Calculated properties

Q: What does r2SCAN+rVV10 give for the (001) surface of Sr2GaTaO6 in I4/m (remark: from the mean of two faces 2.2 eV apart; about 1.9 eV more on a face of like energy)?
A: The electron affinity at the semilocal level is 0.81 eV and the E_vac − E_VBM (semilocal DFT) is 5.44 eV.

Q: What does r2SCAN+U+rVV10 give for CrTiNbO6 in No. 7?
A: The formation energy from the elements is -2.9 eV/atom.

Task: estimate the r2SCAN+rVV10 result for CaZn2As2 in No. 164.
Answer: volume 21 A^3/atom
As measured, CaZn2As2 (P-3m1) has a volume of 21.03 Å³/atom (diffraction).

Q: What does GW (G0W0 from r2SCAN) give for ordered CsLiPSe3 in No. 12 (start: r²SCAN)?
A: The calculated band gap is 3.4 eV.

Q: What does r2SCAN+rVV10 give for Sc2InSe in P63/mmc?
A: The elongation of the equilibrium morphology is 1.6, the flatness of the minimum-surface-energy crystal shape is 1, the percentage area of the main crystallographic form in the equilibrium habit is 50 %, the weighted surface energy of the Wulff shape is 1.025 J/m^2, the E_form (5 nm NP) is -0.965 eV/atom and the ECS sphericity is 0.92.

Q: What does r2SCANh give for Mn2GaSbO6 in No. 146?
A: The volume is 11 A^3/atom.

Q: What does r2SCAN+U give for ZnMn2O4 in I41/amd?
A: The K_0 is 157 GPa.
In the lab, it shows a bulk modulus of 197 GPa.

Task: estimate the r2SCAN meta-GGA result for Co3InSn2 in P6/mmm.
Answer: magnetic moment 0.0 μB per atom

Q: What does r2SCAN meta-GGA give for Ni2VTe3 in P21/m?
A: The modulus of rigidity (G) is 15 GPa and the elastic modulus (E) is 37 GPa.

Task: estimate the r2SCAN meta-GGA result for C at an interstitial site (C_{i}) in BaMg3Ga2 in No. 12.
Answer: binding energy of a single interstitial C atom -1.53 eV, relaxation volume of one C interstitial 5.3 Å^3 and net cell magnetic moment change ΔM for one added C atom 0.00 Bohr magnetons

Q: What does r2SCAN meta-GGA give for FeAg in P4/mmm?
A: The mass density is 9.10 g/cm^3, the E_compound − E_competing phases is 394 meV/atom, the cohesive energy is 3.37 eV/atom and the total density of states (TDOS) at E_F is 0.54 per eV per atom.

Q: What does r2SCAN+rVV10 give for the (01-12) surface of β-SrCN2 in R-3m?
A: The surface energy per unit area is 0.5 J/m^2.

Task: estimate the r2SCAN meta-GGA result for SrSc2O in R-3m.
Answer: magnetic moment 0.0 μB per atom

Task: estimate the r2SCAN meta-GGA result for Cu6ZnSi in P-6m2.
Answer: modulus of rigidity (G) 52 GPa and elastic modulus (E) 139 GPa

Task: estimate the G0W0 from r2SCAN (with r2SCAN's spin-orbit coupling added) result for silver sulfide in No. 63.
Answer: lowest direct bandgap relative to the fundamental bandgap (one-shot GW with spin-orbit interaction) 0.14 eV

Task: estimate the r2SCAN+U, scaled to measurement result for wollastonite-type calcium metagermanate.
Answer: Mn²⁺ emission energy (r2SCAN+U) 1.99 eV

Task: estimate the r2SCAN meta-GGA result for BaDy2O4 in Pnma (remark: 4f levels left out).
Answer: calculated band gap 3.8 eV

Q: What does r2SCAN meta-GGA give for Ca2Ga2GeO7 in P21?
A: The formation energy from the elements is -2.5 eV/atom.

Q: What does r2SCAN meta-GGA give for Sc3TiO6 in No. 206?
A: The volume is 12 A^3/atom.

Task: estimate the r2SCAN meta-GGA result for MnCo in No. 166 (spin-unpolarized).
Answer: volume 10 A^3/atom

Q: What does an optimally tuned hybrid (PBE-based) give for ordered Ba0.5Sr0.5ZrO3 in No. 123?
A: The tuned SR EXX fraction is 25.5 % and the mean-square spread of the Wannier orbital chosen for optimal tuning is 1.53 Å².

Q: What does r2SCAN meta-GGA give for the (010) surface of Bi25GaO39 in P1?
A: The surface energy per unit area is 0.5 J/m^2.

Q: What does RPBE give for the GdFeNi4 (10-11) surface in No. 187 (slab: large)?
A: The RPBE ΔE_ads(*O) is -0.87 eV.

Q: What does DFT-LDA give for the (110) surface of Ca2Pt2Ge in C2/c?
A: The surface energy per unit area is 1.1 J/m^2.

Task: estimate the r2SCAN meta-GGA result for Sr3CoSn5 in No. 63 (spin-unpolarized).
Answer: volume 29 A^3/atom

Task: estimate the r2SCAN+rVV10 result for BaIrGa3 in No. 107.
Answer: weighted surface energy of the Wulff shape 1.028 J/m^2, percentage area of the main crystallographic form in the equilibrium habit 39 %, flatness of the minimum-surface-energy crystal shape 1.04, elongation of the equilibrium morphology 1, ECS sphericity 0.96 and E_form (5 nm NP) -0.334 eV/atom

Task: estimate the r2SCAN+rVV10 result for Sr6Sn2O in P21/c.
Answer: magnetic moment 0.0 μB per atom

Q: What does r2SCAN meta-GGA give for LaAg2Al2 in No. 129?
A: The volume is 21 A^3/atom.

Task: estimate the r2SCAN meta-GGA result for Hf3MoZn2 in No. 227.
Answer: mass density 11.55 g/cm^3, E_compound − E_competing phases 226 meV/atom, cohesive energy 4.61 eV/atom and total density of states (TDOS) at E_F 0.75 per eV per atom

Q: What does the study of doping limits (r2SCAN, against HSE06's band edges) give for Na2In2SiS6 in No. 9?
A: The depth of the n-type pinning level below the bottom of the conduction band is 0.39 eV.

Task: estimate the RPBE result for Hf2NiAl3 in No. 166 (remark: −2.22 eV on another face).
Answer: RPBE ΔE_ads(*O) -2.62 eV

Task: estimate the HSE06 hybrid DFT result for stannite Cu2CdSiTe4 in I-42m.
Answer: calculated band gap 1.3 eV